When Al<sub>3</sub>PAs<sub>2</sub> (Imm2) is calculated with MACE-MPA-0+D3(BJ) (machine-learned potential) (remark: without LO-TO splitting), the highest optical phonon frequency at Γ is 406 1/cm.
When AgYCa<sub>2</sub> (P4mm) is calculated with MGGAC, the mean density of states in a window of roughly ±0.2 eV centred on E<sub>F</sub> is 0.935 states/eV per atom and the mean carrier speed at the Fermi energy is 3.110 10⁵ m/s.
When Ge<sub>Ga</sub> in silver gallate (AgGaO<sub>2</sub>) (Pna2<sub>1</sub>) (1 in 8) is calculated with PET-OMat-S+D3(BJ) (machine-learned potential), the substitution energy is 0.52 eV.
When Ga0.4Al0.6N (alloy, P63mc) is measured, the band gap is 5.0 eV (film, 10 K, band-edge photoluminescence peak). We ran HSE06 on ordered Ga<sub>0.4</sub>Al<sub>0.6</sub>N (C2/m) and found that its calculated min. direct gap is 4.257 eV.
When MoTe2 (P63/mmc) is measured, the electron affinity is 4.14 eV (film, 5.6 nm, UPS valence edge combined with the Tauc gap). We ran HSE06 on a two-dimensional structure of molybdenum(IV) telluride (MoTe<sub>2</sub>) (P-6m2) (3 layers) (remark: doubtful) and found that its EA is 3.79 eV.
When a (10-10)-oriented surface of PdRh (P-3m1) (9.4 Å film) is calculated with r2SCAN, the surface energy is 1.81 J/m^2.
We ran r2SCAN on a neutral B interstitial in Hf2MoRu (P4/mmm) (32-atom cell, from the pure elements) and found that its formation energy is 0.00 eV.
When a sheet of TaMo4Se10 (P1) (1 layer) is calculated with r2SCAN+D3(BJ), the average nearest-neighbor distance is 2.531 angstrom, the thickness between the outermost atoms is 3.328 angstrom, the a-axis lattice constant is 5.774 angstrom and the cell length b is 16.68 angstrom.
When WRuO4 (Cmmm) is calculated with r2SCAN+rVV10 (remark: doubtful: it includes the strain energy of another functional's geometry), the formation energy from the elements is -1.73 eV per atom.
When a (1 0 1)-oriented surface of Zn<sub>2</sub>Cu<sub>4</sub>Y (I4/mmm) (7.8 Å film) is calculated with HISS, the calculated E<sub>g</sub> is 0.00 eV.
We ran r2SCAN on Al<sub>In</sub> in InScY<sub>2</sub>N<sub>4</sub> (Pmm2) (1 in 4) and found that its calculated largest energy gap near the Fermi level is 1.131 eV and its calculated energy separation between the highest filled and lowest empty states is 1.131 eV.
When Bi<sub>Sn</sub> (next to 3 Ag and 6 Lu) in SnAgLu (P31m) (1 in 9) is calculated with r2SCAN, the a-axis lattice constant is 7.266 angstrom, the c-axis lattice parameter is 4.463 angstrom, the average of the 9 shortest interatomic distances from the doping site is 3.071 angstrom and the relative change in volume per atom is 0.717 %.